Computed values

SrRuO3 in Imma / r²SCAN / density of states N(E) averaged over approximately EF ± 0.4 eV: 0.274 states/eV per atom / spin polarization near the Fermi level: -83.77 % / largest single-site spin moment (m_max): 1.126 μB [experimental value: SrRuO3 (Pnma): ordered moment = 1.4 μB (for Ru, neutron powder diffraction)]
Ti2NbWCo8 in Pmm2, +2% biaxial strain in the (010) plane / r²SCAN / density of states N(E) averaged over approximately EF ± 0.4 eV: 1.072 states/eV per atom / spin polarization near the Fermi level: -13.04 % / largest single-site spin moment (m_max): 1.521 μB
Si6C5Ge in Cm, +2.4% biaxial strain in the (001) plane / PBE+rVV10L / density of states N(E) averaged over approximately EF ± 0.4 eV: 0.077 states/eV per atom
Ba3Fe2O5Se in P4/mmm / PBEsol / density of states N(E) averaged over approximately EF ± 0.4 eV: 0.397 states/eV per atom / spin polarization near the Fermi level: -26.55 % / largest single-site spin moment (m_max): 3.228 μB
WMo2ReSe8 in P-6m2 / LDA (remark: doubtful: the average over energy may be far from the value at the Fermi level itself, and can even change the other way) / density of states N(E) averaged over approximately EF ± 0.4 eV: 0.251 states/eV per atom
Ti2Nb3WN6 in P3m1 / PBE / density of states N(E) averaged over approximately EF ± 0.4 eV: 0.448 states/eV per atom
Pd2PSb2Br in P21 / WC / density of states N(E) averaged over approximately EF ± 0.4 eV: 0.349 states/eV per atom
Hf3WTi2N6 in C2/m, on the lattice of Hf3ZrTi2N6 / LDA / density of states N(E) averaged over approximately EF ± 0.4 eV: 0.444 states/eV per atom